Calculated properties

Task: estimate the PBE result for a substitutional Ga impurity at the Si site (Ga_Si) in cobalt orthosilicate (Co2SiO4) in I41/amd, #141 (1 in 4).
Answer: cell length a 5.794 angstrom, c-axis length 8.201 angstrom, mean dopant-site bond length (CN = 4) 1.881 angstrom and atomic volume change ΔΩ/Ω_0 1.954 %

Q: What does PBE give for Zr substituting for Nb in NbVN2 in P-6m2 (11.1% Zr)?
A: The cell length a is 2.875 angstrom, the c-axis length is 5.540 angstrom, the mean dopant-site bond length (CN = 6) is 2.256 angstrom and the atomic volume change ΔΩ/Ω_0 is 0.779 %.

Task: estimate the PBEsol result for a substitutional Zn impurity at the In site (Zn_In) (next to 3 As and 1 Sb) in CuPt-ordered InAs0.5Sb0.5 in R3m, #160 (1 in 14).
Answer: cell length a 4.409 angstrom, c-axis length 21.93 angstrom, mean dopant-site bond length (CN = 4) 2.546 angstrom and atomic volume change ΔΩ/Ω_0 -2.057 %

Q: What does PBE give for a substitutional Ni impurity at the Ru site (Ni_Ru) in FeSi-type ruthenium monosilicide in P213, #198 (1 in 16)?
A: The cell length a is 4.722 angstrom, the mean dopant-site bond length (CN = 13) is 2.672 angstrom and the atomic volume change ΔΩ/Ω_0 is -0.878 %.

Task: estimate the PBEsol result for a substitutional Se impurity at the Sb site (Se_Sb) in magnesium silver antimonide (MgAgSb) in I-4m2, #119 (under +1.2% of biaxial strain in the (001) plane, 1 in 8).
Answer: cell length a 4.631 angstrom, c-axis length 6.334 angstrom, mean dopant-site bond length (CN = 4) 2.831 angstrom and atomic volume change ΔΩ/Ω_0 -0.520 %

Q: What does LDA give for Ba substituting for K in KLaTi2O6 in P4/mmm (1 in 4)?
A: The cell length a is 3.874 angstrom, the c-axis length is 7.746 angstrom, the mean dopant-site bond length (CN = 12) is 2.801 angstrom and the atomic volume change ΔΩ/Ω_0 is 1.155 %.

Task: estimate the r2SCAN result for C3Ti2Zr in P-3m1, #164.
Answer: cell length a 3.162 angstrom and c-axis length 7.708 angstrom

Task: estimate the PBEsol result for a substitutional As impurity at the C site (As_C) in CIn2O in P-6m2, #187 (1 in 8).
Answer: cell length a 3.917 angstrom, c-axis length 4.820 angstrom, mean dopant-site bond length (CN = 5) 2.559 angstrom and atomic volume change ΔΩ/Ω_0 4.399 %

Q: What does r2SCAN give for a substitutional Si impurity at the N site (Si_N) in B2NP in P-4m2, #115 (1 in 8)?
A: The cell length a is 2.948 angstrom, the c-axis length is 4.176 angstrom, the mean dopant-site bond length (CN = 4) is 2.012 angstrom and the atomic volume change ΔΩ/Ω_0 is 4.192 %.

Task: estimate the r2SCAN+D3(BJ) result for HfS2Te2Zr in Pm, #6.
Answer: cell length a 6.357 angstrom, unit-cell edge length b 3.807 angstrom and c-axis length 6.595 angstrom

Q: What does PBEsol give for a substitutional S impurity at the As site (S_As) (next to 2 Ge and 1 Si) in a sheet of As2Ge3P4Si3 (1 in 6)?
A: The cell length a is 3.645 angstrom, the unit-cell edge length b is 20.73 angstrom, the thickness d from the bottommost to the topmost atom is 5.086 angstrom, the mean dopant-site bond length (CN = 3) is 2.329 angstrom and the change in the in-plane area per atom is -0.040 %.

Task: estimate the PBEsol result for K6MnSe4 in P63mc, #186.
Answer: cell length a 10.14 angstrom and c-axis length 7.870 angstrom
In the lab, it shows a = 10.263, c = 7.885 Å (diffraction).

Task: estimate the PBE result for cubic STO in Pm-3m, #221.
Answer: cell length a 3.938 angstrom
Experiment gives SrTiO3 (Pm-3m) a = 3.905 Å (cubic perovskite, single crystal, XRD).

Task: estimate the PBEsol result for ordered Cd0.5Zn0.5O in P3m1, #156.
Answer: cell length a 3.379 angstrom and c-axis length 5.637 angstrom

Task: estimate the PBEsol result for AgCuAl in P3m1.
Answer: cell length a 2.812 angstrom, c-axis length 6.394 angstrom, density ρ 7.524 g/cm^3, average nearest-neighbor distance 2.602 angstrom and shortest nearest-neighbor distance 2.542 angstrom

Task: estimate the PBEsol result for IrPd2 in Cmmm.
Answer: cell length a 3.854 angstrom, unit-cell edge length b 11.59 angstrom, c-axis length 3.850 angstrom, density ρ 15.64 g/cm^3, average nearest-neighbor distance 2.684 angstrom and shortest nearest-neighbor distance 2.645 angstrom